At the DFT (r2SCAN) level, In3Cu2Ag4Au3 (space group P3m1, no. 156) shows a V/N of 17.9 Å^3/atom.
At the PET-MAD-S 1.6 (machine-learned potential) level, ZnCu2O4 (space group I4_1/a, no. 88) (+2.4% biaxial strain in the (001) plane, other dimensions held) shows an energy relative to the unstrained structure of 11.43 meV/atom and a mean in-plane stress (negative in compression) of 7.498 GPa.
At the QSGW level, ordered In0.75Al0.25P0.5As0.5 (space group Cmm2, no. 35) shows a calculated VBM–CBM gap of 1.66 eV.
At the RPA@r2SCAN level, La2CoFeSi4 (space group Amm2) shows an enthalpy of formation of -0.63 eV per atom.
At the rMS-RPBEl level, PdIrRaSe6 (space group P-6m2, no. 187) (remark: doubtful: the cell's symmetry or starting geometry may have kept it from a lower structure) shows an enthalpy of formation of -0.35 eV per atom.
According to DFT (r2SCAN), Ta2CuLaO7Cl (space group P4/mmm, no. 123) has a V/N of 14.7 Å^3/atom.
At the DFT (LDA) level, Rb3VTe4 (space group I-43m) shows a lowest q = 0 optical phonon frequency ν_opt (minus sign if imaginary) of 37.29 1/cm.
At the HSE06+D3 level, GeS2 (space group P4_2/nmc, no. 137) (at 4 GPa) shows a unit-cell parameter a of 3.421 Å, a unit-cell parameter c of 10.34 Å, a crystallographic density D_x of 3.753 g/cm3, a mean nearest-neighbour (NN) spacing of 2.209 Å, a minimum first-shell distance around S of 2.209 Å and a d_max from S to its first coordination shell of 2.209 Å. Measurements on GeS2 (P42/nmc) at ambient pressure find a = 3.469, c = 10.975 Å (powder, Rietveld refinement). Measurements on GeS2 (orthorhombic, Fdd2) at ambient pressure find a density of 2.94 g/cm³ (287 K).
At the r2SCAN+rVV10 level, Mg3FeLu4 (space group P4/mmm, no. 123) shows an enthalpy of formation of 0.01 eV per atom.
At the DFT (r2SCAN) level, Ni7SiAs2 (space group I4/mmm) shows a crystallographic density D_x of 8.093 g/cm3, a mean nearest-neighbour (NN) spacing of 2.370 Å, a unit-cell parameter a of 3.582 Å, a unit-cell parameter c of 18.84 Å and a ⟨d_NN⟩ (Si site, 12-fold coordination) of 2.468 Å.
According to HISS, WLa2O6 (space group Pmn2_1, no. 31) (-1.5% biaxial strain in the (001) plane) has a calculated VBM–CBM gap of 5.09 eV.
At the PET-OMat-S (machine-learned potential) level, PtNb7 (space group I4/mmm, no. 139) shows a V/N of 17.9 Å^3/atom.
According to LDA+SOC, SnZr3Se6Te2 (space group P3m1) (at 4.5 GPa) has a N(E) within ~0.4 eV of E_F of 0.286 states/eV per atom.
At the DFT (r2SCAN) level, AgAlSe2 (space group P42/m) shows a G_VRH of 5.44 GPa, a VRH-averaged elastic modulus E of 13.95 GPa, a C11 of 17.14 GPa, a C12 of 3.08 GPa and a C13 of 4.55 GPa.
According to hybrid DFT (HSE06), Al2Ir2FeMnHf2 (space group P-4m2, no. 115) (remark: doubtful: the run may have ended in a false, metastable or unconverged electronic or spin state) has a N(E) within ~0.2 eV of E_F of 0.290 states/eV per atom, a degree of spin polarisation around E_F of -99.96 % and a maximum site-projected spin moment of 1.490 μ_B.
At the DFT (PBEsol) level, BiLu2O2 (space group I4/mmm, no. 139) (at 2.5 GPa) shows a N(E) within ~0.2 eV of E_F of 0.106 states/eV per atom.
At the PET-MAD-S 1.6 (machine-learned potential) level, Mo3NbTa2 (space group R-3m, no. 166) (remark: without LO-TO splitting) shows a highest Γ-point phonon frequency of 380 1/cm.
At the hybrid DFT (HSE06) level, Al2NiCuRh2 (space group Fmm2, no. 42) shows a N(E) within ~0.4 eV of E_F of 0.355 states/eV per atom.
According to hybrid DFT (HSE06), ordered Ge0.5Si3.5C (space group Imm2, no. 44) has a V/N of 15.7 Å^3/atom.
According to hybrid DFT (HSE06), BaSrCaPbSe4 (space group P-1) (P2/m order) has a unit-cell parameter a of 7.669 Å, a unit-cell edge length b of 4.432 Å, a unit-cell parameter c of 7.694 Å, a crystallographic density D_x of 5.306 g/cm3 and a mean nearest-neighbour (NN) spacing of 3.106 Å.
According to hybrid DFT (HSE06), SnCd4SSe4 (space group R3m) has a calculated VBM–CBM gap of 0.00 eV.
At the PET-OMat-S (machine-learned potential) level, ZnAgSc2 (space group Cmcm, no. 63) shows an enthalpy of formation of -0.34 eV per atom.
At the DFT (PBEsol) level, ZnAuPtPd (space group I4/mmm, no. 139) shows a V/N of 14.8 Å^3/atom.
At the hybrid DFT (HSE06) level, ordered NaIn0.5Ga0.5Te2 (space group I-42m, no. 121) shows a calculated lowest direct band-gap energy E_dir of 1.358 eV and a direction-averaged hole mass m_h (harmonic mean) of 0.914 m0.
At the DFT (r2SCAN) level, ordered HTa0.5Nb0.5O3 (space group R3, no. 146) shows a V/N of 9.0 Å^3/atom.
At the DFT (PBEsol) level, Au3RhKC6N6 (space group P312, no. 149) shows a total magnetic moment per atom of 0.05 μB/atom.
According to PET-OMat-S (machine-learned potential), Ni3Ag7 (space group C2/m, no. 12) has a compression modulus of 106 GPa.
According to DFT (PBEsol), Rh5Ta (space group Cmmm, no. 65) (-0.5% biaxial strain in the (010) plane) has a N(E) within ~0.2 eV of E_F of 0.806 states/eV per atom, an energy relative to the unstrained structure of 1.013 meV/atom and a mean in-plane stress (negative in compression) of -2.335 GPa.
According to PBEsol+DMFT, ZnMnSrP (space group P4/nmm, no. 129) has a largest paramagnetic-state d-shell local moment at long times of 2.191 μ_B and a maximum instantaneous local moment of a d shell of 2.786 μ_B.
According to DFT (PBEsol), Ag2GeSTe2 (space group Cmc2_1, no. 36) (+1.6% uniaxial strain along [100], other dimensions held) has an energy relative to the unstrained structure of 1.378 meV/atom and a σ (uniaxial, tension positive) of 1.091 GPa.
At the hybrid DFT (HSE06) level, Cu2HgSiSe2Te2 (space group Fmm2) shows a calculated VBM–CBM gap of 0.76 eV.
At the optB88-vdW level, V2HfSiC4 (space group P3m1, no. 156) (at 16 GPa) shows a N(E) within ~0.2 eV of E_F of 0.638 states/eV per atom.